Computed values

## fcc copper, +3% uniaxial deformation along [111], cell otherwise fixed
PBE+rVV10L results
theoretical energy gap: 0.0 eV
experiment: unstrained Cu (Fm-3m): band gap = 0 eV (a metal, no gap)

## yavapaiite-type BaGeP2O8, under uniaxial strain of -2% in the [100] direction
DFT-PBE results
CBM effective mass: 0.64 m_e

## YGe2SbTe5 [P3m1, no. 156], P3m1 ordering, 10% unlike pairs
DFT-PBEsol results
electronic density of states near the Fermi level (within about 0.4 eV): 0.514 states/eV per atom

## HgZnTe2 [P-4m2, no. 115], under uniaxial strain of -2.25% in the [110] direction
PBE+D4 results
volume per atom: 32 Å³/atom

## Zr4AgCu [C2/m, no. 12], biaxial ε∥ = +2.25%, (010) plane
DFT-r2SCAN results
lattice parameter a: 12.22 Å
length of lattice vector b: 3.186 Å
c-axis length: 6.675 Å
calculated density: 7.117 g/cm3
average nearest-neighbor distance ⟨dNN⟩: 2.941 Å
minimum distance from Cu to its nearest neighbors: 2.917 Å

## ZrTa8AlC6 [P-6m2, no. 187], biaxial ε∥ = +0.8%, (0001) plane
DFT-PBEsol results
out-of-plane strain ε⊥ for the (0001) orientation: -0.538 %

## FeCoPtNi [Pmmm, no. 47], +1.6% uniaxial deformation along [001], cell otherwise fixed
EAM (force field) results
energy difference ΔE with respect to the unstrained lattice: 2.059 meV/atom
uniaxial stress σ (positive in tension): 3.482 GPa

## TiPtGe [F-43m], on the lattice of HfPtGe
DFT-HSE06 results
theoretical direct gap Eg,dir: 2.245 eV

## Ca2ScNbO6 [P4/mmm, no. 123], at 4.5 GPa
HSEsol results
theoretical direct gap Eg,dir: 2.642 eV

## La4PdNiO8 [C2/m, no. 12]
DFT-PBEsol results
remark: not the ground state
electronic density of states near the Fermi level (within about 0.4 eV): 0.197 states/eV per atom
DOS spin polarization near EF: -17.72 %
max. atomic spin moment ms: 0.924 μB

## Ag2GaAlS4 [Ama2]
r2SCAN+rVV10 results
direction-averaged hole mass mh (harmonic mean): 0.602 m_e
configurational energy (I-4 ordering taken as zero): 102.0 meV/atom

## Ti2Ru4PtAl3 [R3m, no. 160], under uniaxial strain of +1.5% in the [0001] direction
DFT-PBEsol results
electronic density of states near the Fermi level (within about 0.2 eV): 0.354 states/eV per atom

## SiGe [R3m, no. 160], biaxial ε∥ = -2%, (11-20) plane
DFT-HSE06 results
theoretical energy gap: 0.7 eV
experiment: Si0.5Ge0.5 (alloy, amorphous): optical gap = 1.43 eV (film, hydrogenated a-Si,Ge:H, about 50 at.% Ge, magnetron sputtered, Tauc plot)

## Hg6S5Se [P-4m2]
DFT-PBEsol results
ΔHf: -0.2 eV atom⁻¹

## GeSi2N4 [P21/m]
HSE06@PBE results
theoretical direct gap Eg,dir: 5.017 eV

## Sn2FeNbO6 [P4/mmm, no. 123], at 1.5 GPa
WC results
remark: doubtful
volume per atom: 12 Å³/atom

## HfVO4 [Pc, no. 7], biaxial ε∥ = -2%, (001) plane
PET-OMat-S (machine-learned potential) results
volume per atom: 11 Å³/atom

## InGa2ScN4 [P-42m, no. 111]
DFT-PBEsol results
lattice parameter a: 4.660 Å
c-axis length: 4.798 Å
calculated density: 5.661 g/cm3
average nearest-neighbor distance ⟨dNN⟩: 2.006 Å
minimum distance from N to its nearest neighbors: 1.972 Å
maximum first-shell bond length around nitrogen: 2.141 Å

## ZrSiC2 [P6_3mc, no. 186]
DFT-r2SCAN results
CBM effective mass: 0.50 m_e

## Ag2CuSn [Pmn2_1, no. 31]
PBE+D3 results
electronic density of states near the Fermi level (within about 0.2 eV): 0.275 states/eV per atom

## LuInN2 [P4/mmm]
vdW-DF-cx results
electronic density of states near the Fermi level (within about 0.2 eV): 0.044 states/eV per atom

## Sc3In2N5 [I4/mmm, no. 139], biaxial ε∥ = +0.5%, (001) plane
r2SCAN+D3(BJ) results
volume per atom: 12 Å³/atom

## Ge2C3 [R3m, no. 160]
DFT-PBEsol results
calculated density: 5.455 g/cm3
average nearest-neighbor distance ⟨dNN⟩: 1.798 Å
lattice parameter a: 2.885 Å
c-axis length: 45.93 Å
first-shell ⟨d⟩ at the Ge site: 1.907 Å

## IrTe2 [Pa-3]
PET-OMat-S (machine-learned potential) results
remark: doubtful: it includes the strain energy of another functional's geometry
ΔHf: -0.2 eV atom⁻¹